Calculated properties

HSE06 predicts that Tl4SeCl2 (space group No. 9) has a calculated Eg (direct) of 1.78 eV. r2SCAN+rVV10 gives Tl2TiO3 (space group No. 62) a volume per atom of 18.0 Å^3/atom. HSE06 predicts that silicon sesquioxide (space group No. 167) has a formation enthalpy of -2.52 eV/atom. DD-r2SCANH with spin-orbit coupling predicts that barium oxide (space group No. 194) has a bandgap difference (lowest direct − fundamental, DD-r2SCANH) of 0.03 eV. r²SCAN gives Ba2Zr2O5 (space group No. 123) a volume per atom of 16.5 Å^3/atom. HSE06 gives GaAlTe3 (space group Cc) a calculated energy gap of 1.78 eV. r²SCAN predicts that CsRaSn4 (space group No. 216) has a volume per atom of 34.4 Å^3/atom. a calculation of effective masses (r2SCAN on HSE06's structure, without spin-orbit coupling) gives K2AgAuH6 (space group No. 139) a hole effective mass in the lightest direction of 0.28 m_e, a largest principal effective mass of holes of 0.80 m_e, a separation ΔE between the top valence band and the next lower band at the hole band edge of 1.98 eV, a smallest splitting between the lowest and next conduction bands near the conduction band minimum of 0.99 eV, a minimum VB1–VB2 splitting over states near the VBM of 1.74 eV and a larger of the average electron and hole effective masses in r2SCAN of 0.64 m_e. r2SCAN with independent particles and HSE06's gap, at 589 nm predicts that SnO (space group P21/c) has a Δn at 589 nm (for hν < direct Eg) of 0.194 and a refractive index at 589 nm (for photon energies below the direct gap) of 2.63. r2SCAN+rVV10 predicts that CaTi2O4 (space group No. 12) has a volume per atom of 12.0 Å^3/atom. Experiment gives CaTi2O4 (Cmcm) a volume of 10.87 Å³/atom (diffraction). r²SCAN predicts that Sc2CCl2 (space group R-3m) (temperature: 600, doping: 20) has a transport effective mass of electrons for n = 10²⁰ cm⁻³ at 600 K of 0.70 m_e, a Nv*K* for electrons (n = 10²⁰ cm⁻³, T = 600 K) of 5.8, a doping-optimised n-type power factor along the most favourable axis at 600 K for a 10 fs scattering time of 74.4 μW/(cm K²), a hole conductivity effective mass m*c (p = 10²⁰ cm⁻³, T = 600 K) of 2.19 m_e, a p-type Fermi surface complexity factor Nv*K* at 10²⁰ cm⁻³ and 600 K of 1.8 and a best-axis power factor S²σ at optimal hole doping at 600 K for a relaxation time of 10 fs of 44.3 μW/(cm K²). r2SCAN+D4 gives příbramite (copper antimony diselenide) (space group No. 62) a formation enthalpy of -0.24 eV/atom. In experiments on it, the formation enthalpy is -98.4 kJ/mol (at 298 K, by electromotive force measurements). r²SCAN gives La3SbO7 (space group No. 63) (remark: without LO-TO splitting) a maximum zone-center phonon frequency (no LO-TO splitting) of 725 cm^-1. r2SCAN+rVV10 predicts that TeO2 (space group Pna21) has a volume per atom of 17.3 Å^3/atom. Experimentally, TeO2 (P41212) has a volume of 14.70 Å³/atom (diffraction). r2SCAN+rVV10 gives chromium sulfide bromide (space group No. 109) a conduction-band density of states effective mass of 1.44 m_e, an effective electron mass mn* in the direction of lowest mass of 0.75 m_e, a maximum directional electron effective mass of 1.33 m_e, an energy of the next band above the CBM at the same k-point, relative to the CBM of 0.04 eV, a hole DOS mass of 5.44 m_e and a hole effective mass in the lightest direction of 1.23 m_e. HSE06 predicts that KAgO (space group Cmme) has a calculated energy gap of 2.70 eV. r²SCAN gives cesium aluminate (space group No. 227) (remark: without LO-TO splitting) a maximum zone-center phonon frequency (no LO-TO splitting) of 899 cm^-1. r²SCAN predicts that LiPSe2 (space group No. 7) has a formation enthalpy of -0.58 eV/atom. HSE06 gives karrooite (MgTi2O5) (space group Cmcm) a calculated energy gap of 4.48 eV. In the lab, MgTi2O5 (Cmcm) shows a band gap of 3.6 eV (298 K). r²SCAN gives Sr2ZnWO6 (space group I4/m) a D_calc of 6.92 g cm⁻³, an energy relative to competing phases of -11 meV atom⁻¹ and an atomization energy per atom of 5.72 eV/atom. r2SCAN+rVV10 predicts that Tl8V2O9 (space group No. 147) has a magnetic moment of 0.00 μ_B/atom. the learned potential PET-MAD, at its own relaxed structure and not DFT's predicts that ScTh2Te4 (space group No. 12) has a MLIP-relaxed volume of 32.40 Å^3/atom, a MLFF-predicted E_form after MLFF relaxation of -1.390 eV/atom and a ΔE_MLIP vs. competing phases (all phases MLIP-relaxed) of 32 meV atom⁻¹. HSE06+D3 gives LiCaSb (space group No. 62) a volume per atom of 22.6 Å^3/atom. r²SCAN predicts that silica (space group No. 122) has a volume per atom of 14.9 Å^3/atom. In experiments on SiO2 (P3221), the volume is 12.55 Å³/atom (diffraction).